DFT results

cubic CsPbBr3 (space group #221), uniaxial strain ε = -3% along [110] by DFT-PBEsol => hole effective mass (harmonic mean over directions) 0.131 m_0, E_strained − E_unstrained 1.693 meV atom⁻¹, uniaxial normal stress (compression negative) -0.436 GPa [observed: unstrained CsPbBr3 (Pnma): hole mass 0.24 m_e (single crystal, angle-resolved photoelectron spectroscopy)]
InAl2N3 (space group #8), +1.6% (100) biaxial strain by DFT-PBE (remark: doubtful) => hole effective mass (harmonic mean over directions) 1.157 m_0
GaP by DFT (LDA) => hole effective mass (harmonic mean over directions) 0.198 m_0 [observed: hole mass 0.67 m_e (sphalerite)]
BaMgTe2O7 (space group Ama2), -1.5% uniaxial strain along [100] by DFT-r2SCAN (remark: doubtful) => hole effective mass (harmonic mean over directions) 1.644 m_0